Computed values

Ba2GdTaO6 (space group Fm-3m) (at the lattice parameters of Ba2ScTaO6) was studied in r²SCAN-L, where its magnetic moment equals 0.70 μB/atom. In4AlAs4Sb (space group R3m) (under +0.75% shear between [1-100] and [11-20]) was studied in DFT-LDA, where its energy relative to the unstrained cell equals 0.145 meV/atom and its shear stress equals 0.231 GPa. GaB2NP2 (space group P3m1) was studied in PET-MAD-S 1.6 (machine-learned potential), where its bulk modulus equals 164 GPa. Within HSE06 hybrid DFT, Ti4WRu3 (space group P4/mmm) is found to have a computed band gap of 0.00 eV. Sc4BiSb3Se4 (space group I4mm) was studied in OFR2, where its computed band gap equals 0.00 eV. InGa5P4As2 (space group P3m1) was studied in PET-OMat-S (machine-learned potential), where its elastic constant C44 equals 34.93 GPa, its Poisson's ratio (Hill average) equals 0.248, its Vickers hardness (empirical estimate) equals 5.939 GPa, its longitudinal speed of sound in a polycrystal equals 5.112 km/s, its transverse speed of sound in a polycrystal equals 2.959 km/s and its elastic Debye temperature equals 345.3 K. Within r2SCAN meta-GGA, Ta3Co2In3 (space group P-62m) (remark: without LO-TO splitting) is found to have a highest zone-center phonon of 214 cm-1. Within DFT (PBEsol), TiAl3-type TaPd3 is found to have a resistivity from phonons at 300 K (in the basal plane) of 8.872 μΩ cm, a resistivity from phonons at 300 K (along c) of 11.87 μΩ cm, an electron-phonon coupling constant λ of 0.170 and an electrons' mean free path at 300 K of 16.27 nm. V3W5 (space group Im-3m) was studied in DFT (PBEsol), where its bulk modulus equals 281 GPa. Within r2SCAN meta-GGA, LiNbO3-type ZnTiO3 ([1-100] axis strained uniaxially by +0.8%) is found to have a volume of 10.3 Å³/atom. Within PET-OMAD-S (machine-learned potential), CuGa3P2Se2 (space group P-4m2) is found to have a formation energy of -0.43 eV/atom. Ca4Mg2Sb3As (space group Cm) was studied in PBEsol+D3 (remark: doubtful: it includes the strain energy of another functional's geometry), where its formation energy equals -0.95 eV/atom. Within DFT (PBEsol), Na2MgSnSe4 (space group I-4) is found to have a hole mass (harmonic mean over directions) of 0.549 m_e, an elastic constant C11 of 51.47 GPa, an elastic constant C12 of 22.09 GPa, an elastic constant C13 of 21.70 GPa and an elastic constant C33 of 16.43 GPa. When unstrained MgTa2O6 (P42/mnm) is measured, the volume is 11.38 Å³/atom (diffraction). MgTa2O6 (space group P42/mnm) (+0.8% uniaxial strain along [110]) was studied in HSE06 hybrid DFT, where its volume equals 11.4 Å³/atom. ZrRhAs (space group F-43m) was studied in DFT (PBEsol), where its elastic constant C44 equals 74.24 GPa, its Poisson's ratio (Hill average) equals 0.328, its longitudinal speed of sound in a polycrystal equals 5.524 km/s, its transverse speed of sound in a polycrystal equals 2.793 km/s and its elastic Debye temperature equals 353.6 K. Within DFT (PBEsol), Cd3Hg2S4Te (space group Imm2) (at a pressure of 2 GPa) (remark: without LO-TO splitting) is found to have a highest zone-center phonon of 285 cm-1. Within r²SCAN+D3(BJ), Zn2SiGeSe6 (space group R3) is found to have a density of 5.361 g/cm³, a mean distance to the nearest neighbour of 2.398 Å, a lattice constant a of 6.364 Å, a lattice constant c of 18.69 Å, a mean distance from Ge to its 6 nearest neighbours of 2.553 Å and a mean distance from Si to its 6 nearest neighbours of 2.472 Å. Within r²SCAN+rVV10, H2AlCoO4 (space group Cm) is found to have a volume of 7.9 Å³/atom. CaAlNO (space group Pmc21) was studied in MACE-MPA-0 (machine-learned potential), where its volume equals 13.6 Å³/atom. MnAg8 (space group I4/mmm) was studied in r2SCAN meta-GGA (remark: not the ground state), where its volume equals 17.2 Å³/atom. Within r2SCAN meta-GGA, Li2YSbTe2Se2 (space group P2/m) is found to have a density of 5.022 g/cm³, a mean distance to the nearest neighbour of 2.886 Å, a lattice constant a of 7.225 Å, a lattice constant b of 4.217 Å, a lattice constant c of 7.310 Å and a β of the conventional cell of 108.8 °. Within PET-OMAD-S (machine-learned potential), InAl4P3Bi2 (space group R3m) is found to have a shear modulus (Hill average) of 21.06 GPa, a Young's modulus (Hill average) of 56.36 GPa, an elastic constant C11 of 88.84 GPa, an elastic constant C12 of 43.63 GPa, an elastic constant C13 of 37.29 GPa and an elastic constant C33 of 108.0 GPa. Within HSE06 hybrid DFT, CaLaRu4P4 (space group Cmmm) is found to have a density of states within about 0.4 eV of the Fermi level of 0.257 states/eV per atom, a shear modulus (Hill average) of 85.05 GPa, a Young's modulus (Hill average) of 201.5 GPa, a highest zone-centre vibration of the computed cell of 415.4 cm⁻¹, an energy of mixing from CaRu2P2 and LaRu2P2 in the I4/mmm structure of 7.308 meV/atom and a Poisson's ratio (Hill average) of 0.184. Within PET-OMAD-S (machine-learned potential), RuRhPtAl3 (space group Amm2) (biaxial ε∥ = -3%, (001) plane) is found to have a volume of 12.9 Å³/atom.